Computed values

Calculations on the (11-20) facet of InSc<sub>2</sub>Se (R-3m) (7.3 Å film) with mBEEF yield a density of states within about 0.2 eV of the Fermi energy of 0.827 states/eV per atom.
With WC, we obtain for a (110) film of CaLaS2 (about 12 Å thick ({100} on the underlying cubic axes), with Sr for the outermost Ca) a density of states within about 0.2 eV of the Fermi energy of 0.327 states/eV per atom.
Calculations on InPd<sub>2</sub>U<sub>2</sub> (P4/mbm) with DFT-PBEsol yield a density of states within about 0.2 eV of the Fermi energy of 2.807 states/eV per atom, a degree of spin polarisation around E<sub>F</sub> of 69.42 % and a largest atomic spin magnetic moment of 1.971 μB. As measured, InPd2U2 (P4/mbm) has an ordered moment of 1.6 μB (for U, 10 K, neutron diffraction).
Calculations on InPt<sub>2</sub>Y (P2<sub>1</sub>/m) with WC (remark: doubtful) yield a density of states within about 0.2 eV of the Fermi energy of 0.509 states/eV per atom.
Calculations on GaPd<sub>2</sub>Sc<sub>2</sub> (Immm) with DFT-r2SCAN yield a density of states within about 0.2 eV of the Fermi energy of 0.592 states/eV per atom.
Calculations on a film, in (001) orientation, of CoTh (about 8 Å thick, with Pt for the outermost Co) with DFT-PBEsol yield a density of states within about 0.2 eV of the Fermi energy of 0.735 states/eV per atom.
With DFT-r2SCAN, we obtain for a (10-10) film of Hf2AlB6 (about 9 Å thick ({11-20} on the underlying hexagonal axes)) a density of states within about 0.2 eV of the Fermi energy of 0.333 states/eV per atom.
With DFT-HSE06, we obtain for the (110) facet of ZnLa<sub>8</sub> (I4/mmm) (15.1 Å film) (remark: doubtful) a density of states within about 0.2 eV of the Fermi energy of 1.050 states/eV per atom.
Calculations on the (110) facet of AuCa<sub>2</sub>Sr (P4mm) (8.0 Å film) with DFT (LDA) yield a density of states within about 0.2 eV of the Fermi energy of 0.827 states/eV per atom.
With DFT-HSE06, we obtain for GaRu<sub>2</sub>W (P4/mmm) a density of states within about 0.2 eV of the Fermi energy of 0.450 states/eV per atom and an average electron speed at the Fermi level of 6.224 10⁵ m/s.
Calculations on the (110) facet of Zn<sub>2</sub>ZrSc (Fm-3m) (9.3 Å film) with HSE12s+SOC yield a density of states within about 0.2 eV of the Fermi energy of 0.697 states/eV per atom.
With DFT-PBEsol, we obtain for the (110) facet of Al<sub>2</sub>AgNi (P4/mmm) (12.3 Å film) a density of states within about 0.2 eV of the Fermi energy of 0.284 states/eV per atom.
Calculations on a film, in (110) orientation, of RuB<sub>2</sub> (about 7 Å thick) with vdW-DF-C09 yield a density of states within about 0.2 eV of the Fermi energy of 0.349 states/eV per atom.
Calculations on the (110) facet of ZnCu<sub>2</sub>La<sub>3</sub> (P4/mmm) (5.1 Å film) with r2SCAN+D4+SOC (remark: doubtful) yield a density of states within about 0.2 eV of the Fermi energy of 1.190 states/eV per atom.
Calculations on HfY<sub>2</sub>N<sub>3</sub> (I4/mmm) with DFT-HSE06 yield a density of states within about 0.2 eV of the Fermi energy of 0.157 states/eV per atom.
Calculations on the (010) facet of PdPtLa<sub>2</sub>Mg<sub>4</sub> (Amm2) (10.7 Å film) with DFT-r2SCAN yield a density of states within about 0.2 eV of the Fermi energy of 0.701 states/eV per atom.
Calculations on Pt<sub>3</sub>Hf<sub>2</sub> (I4/mmm) with N12 yield a density of states within about 0.2 eV of the Fermi energy of 0.482 states/eV per atom.
Calculations on the (100) facet of ordered Ta<sub>0.5</sub>Nb<sub>0.5</sub>C (P4/nmm) (6.3 Å film) with DFT-PBEsol yield a density of states within about 0.2 eV of the Fermi energy of 0.420 states/eV per atom.
Calculations on the (110) facet of ZnPd<sub>4</sub>Pt<sub>4</sub> (I4/mmm) (17.4 Å film) with DFT (LDA) yield a density of states within about 0.2 eV of the Fermi energy of 1.271 states/eV per atom.
Calculations on the (110) facet of IrRuMnNb (F-43m) (6.5 Å film) with DFT-HSE06 yield a density of states within about 0.2 eV of the Fermi energy of 0.393 states/eV per atom, a degree of spin polarisation around E<sub>F</sub> of 30.10 % and a largest atomic spin magnetic moment of 4.375 μB.
With DFT-PBEsol, we obtain for the (010) facet of RuSr<sub>3</sub>C<sub>4</sub> (C2/m) (5.6 Å film) a density of states within about 0.2 eV of the Fermi energy of 0.495 states/eV per atom.
Calculations on the (100) facet of GaAgLa<sub>6</sub> (I4/mmm) (8.0 Å film) with HSEsol yield a density of states within about 0.2 eV of the Fermi energy of 0.861 states/eV per atom.
With DFT-PBEsol, we obtain for the (10-10) facet of Sn<sub>2</sub>Al<sub>3</sub>PtCa<sub>3</sub> (P-62m) (12.5 Å film) a density of states within about 0.2 eV of the Fermi energy of 0.494 states/eV per atom.
Calculations on the (110) facet of Ag<sub>5</sub>Ti<sub>2</sub> (I4/mmm) (4.1 Å film) with DFT-r2SCAN yield a density of states within about 0.2 eV of the Fermi energy of 0.815 states/eV per atom.
With vdW-DF3-opt1, we obtain for the (010) surface of Rh2AgZn3 (Cmmm) (12.7 Å film) a density of states within about 0.2 eV of the Fermi energy of 0.327 states/eV per atom.
With DFT (LDA), we obtain for Ta2MoN3 (P-62m) a density of states within about 0.2 eV of the Fermi energy of 0.668 states/eV per atom.
With vdW-DF, we obtain for the (100) facet of AuRuNb (Cmcm) (9.2 Å film) a density of states within about 0.2 eV of the Fermi energy of 0.875 states/eV per atom.
Calculations on the (100) facet of Pd<sub>2</sub>LaSbP (P4/nmm) (8.9 Å film) with DFT (LDA) yield a density of states within about 0.2 eV of the Fermi energy of 0.537 states/eV per atom.
With DFT-HSE06, we obtain for AlNiLaMg (Cmc2<sub>1</sub>) a density of states within about 0.2 eV of the Fermi energy of 0.301 states/eV per atom.
Calculations on ZrCu2In (Fm-3m) with r2SCAN+SOC yield a density of states within about 0.2 eV of the Fermi energy of 0.313 states/eV per atom and an average electron speed at the Fermi level of 7.312 10⁵ m/s.
With SCAN, we obtain for WNbGe<sub>4</sub> (C2/m) a density of states within about 0.2 eV of the Fermi energy of 0.270 states/eV per atom.
With r2SCAN+SOC, we obtain for PdNb<sub>4</sub>Ta<sub>5</sub> (P4/mmm) a density of states within about 0.2 eV of the Fermi energy of 1.060 states/eV per atom.